Computed values

ordered Ge₀.₇₅Si₀.₂₅ (C2/m) by GGA-PBEsol => lattice constant a 13.17 Å, cell length b 3.979 Å, lattice constant c 6.874 Å, angle between the a and c axes of the conventional cell 100.1 deg
zinc-blende GaAs, (110) face, film thickness 10.2 Å by GGA-PBE => ionization potential (IP) 4.94 eV [observed: ionisation energy = 5.56 eV ((110) face)]
In3NAsSb (P3m1), (11-20) surface, 6.3 Å film by GGA-PBEsol => electron affinity χ 4.56 eV
rhombohedral In₂O₃, (0001) face, film thickness 9.8 Å by GGA-PBEsol => γ_surf 1.24 J m⁻²
Pd₄Ni₂Si₃ (Amm2) by GGA-PBEsol => lowest zone-center optical phonon frequency (negative if imaginary) 81.06 1/cm
PbICl, two-dimensional structure by MACE-MPA-0 (machine-learned potential) (remark: doubtful: the cell and its end members may not have kept one structure) => mixing energy relative to isostructural PbI₂ and PbCl₂ sheets 2.399 meV/atom
SrCaRu2O6 (I-42m) by GGA-PBEsol => mean density of states in a window of roughly ±0.4 eV centred on EF 0.590 states/eV per atom, spin polarisation in the vicinity of the Fermi level -19.18 %, maximum local spin moment 1.076 Bohr magnetons
Rh₃CoNi₂ (R32) by SevenNet-0 (machine-learned potential) => Hill shear modulus 68.99 GPa, Young's modulus (Voigt–Reuss–Hill average) 186.2 GPa, largest normal-mode wavenumber at the simulation cell's Brillouin-zone center 274.6 1/cm, enthalpy of mixing ΔH_mix from the P6̄m2 end members RhCo and RhNi 5.279 meV/atom
HfSSe (P3m1) by HSE06@PBE => calculated minimum vertical band gap 2.527 eV
CoNiCu (Imm2), (110) surface, 10.1 Å film by optB88-vdW => electron work function 5.06 eV
MnSb (P6₃/mmc), (112̄0) face, film thickness 6.0 Å by GGA-PBE => electron work function 4.16 eV
Ti₂N₂O (Cmc2₁) by MACE-MPA-0 (machine-learned potential) => bulk modulus B 69 GPa
Pb2Ge5Si5 (P3m1), neutral Si vacancy (site 3 of 5), 36-atom cell, from the pure elements by GGA-PBEsol => energy of formation 2.80 eV
AlIn₂Ga₃N₆ (C2/m) by PET-OMat-S (machine-learned potential) (remark: doubtful: the cell and its end members may not have kept one structure) => enthalpy of mixing ΔH_mix from the R3̄m end members InGaN₂ and AlGaN₂ 45.77 meV/atom
ordered Ga₀.₂₅Al₀.₇₅P₀.₇₅As₀.₂₅ (Cm), neutral phosphorus vacancy (next to 2 Al and 2 Ga), (001) biaxial strain ε = -1% (indexed on the ordered crystal's axes), 32 atoms per cell by GGA-PBEsol (remark: doubtful) => net spin magnetization integrated over the cell 0.256 Bohr magnetons, maximum local spin moment 0.032 Bohr magnetons
TiSnS₂Se₂ (C2/m), two-dimensional structure, thickness of 2 layers by PBE+D3(BJ) => mean density of states in a window of roughly ±0.2 eV centred on EF 0.234 states/eV per atom
ordered AlAs₀.₅P₀.₂₅Sb₀.₂₅ (Pm) by GGA-PBE => calculated energy band gap 0.75 eV
CaBe₂Ge₂ (P4/nmm), (100) face, film thickness 8.1 Å by PBEsol+D3 => mean density of states in a window of roughly ±0.2 eV centred on EF 0.258 states/eV per atom
full-Heusler CrCo₂Al, (110) face, film thickness 8.0 Å by GGA-PBEsol (remark: doubtful) => electron work function 4.95 eV
ZnAuGe₂ (Pmn2₁) by revPBE (remark: doubtful: it includes the strain energy of another functional's geometry) => formation enthalpy 0.11 eV per atom
karrooite (MgTi₂O₅), (001) face, film thickness 5.1 Å by GGA-PBE => ionization potential (IP) 6.02 eV
Zr2TiN3 (Immm), (001) surface, 9.4 Å film by GGA-PBEsol => mean nearest-neighbour distance 2.137 Å, film thickness t from the outermost nuclear positions 7.629 Å, minimum nearest-neighbour distance 2.062 Å
ordered In₀.₅Al₀.₅P₀.₅As₀.₅ (Pmn2₁) by SevenNet-0 (machine-learned potential) => Hill shear modulus 26.38 GPa, Young's modulus (Voigt–Reuss–Hill average) 69.44 GPa
BiSb₃SeTe₅ (Cm), neutral antimony self-interstitial, 30-atom cell, chemical potentials of the pure elements by rSCAN (remark: doubtful: it includes the strain energy of another functional's geometry) => energy of formation 3.10 eV
SnSiGe2 (Pm), Sb substituting for Ge (site 4 of 6), 16.7% Sb by GGA-PBE => mean density of states in a window of roughly ±0.4 eV centred on EF 0.255 states/eV per atom
ordered InP₀.₈As₀.₂ (R3m) by LDA => lattice constant a 4.154 Å, lattice constant c 50.84 Å
Co₃Al₈ (C2/m), (100) face, film thickness 12.1 Å by r²SCAN => mean density of states in a window of roughly ±0.2 eV centred on EF 0.339 states/eV per atom
2H-TaS₂, two-dimensional structure, thickness of 4 layers by PBE+D3(BJ) => cleavage energy 0.55 J m⁻²
BaSnO2 (P21/c), (010) surface, 5.5 Å film by GGA-PBEsol => ionization potential (IP) 3.51 eV
α-LiErO₂, (001) face, film thickness 5.2 Å by GGA-PBE (remark: doubtful: the run may have ended in a false, metastable or unconverged electronic or spin state) => γ_surf 0.41 J m⁻²
rutile-type SiO₂, (101) face, film thickness 6.8 Å by HSE06@PBE => calculated energy band gap 6.37 eV [observed: bulk SiO2 (P42/mnm): optical gap = 8.75 eV (single crystal, 290 K, optical absorption threshold)]
KTiPBr₂ (P6̄m2), tin substitutional on phosphorus, site fraction 1/7 by r²SCAN => mean density of states in a window of roughly ±0.4 eV centred on EF 0.163 states/eV per atom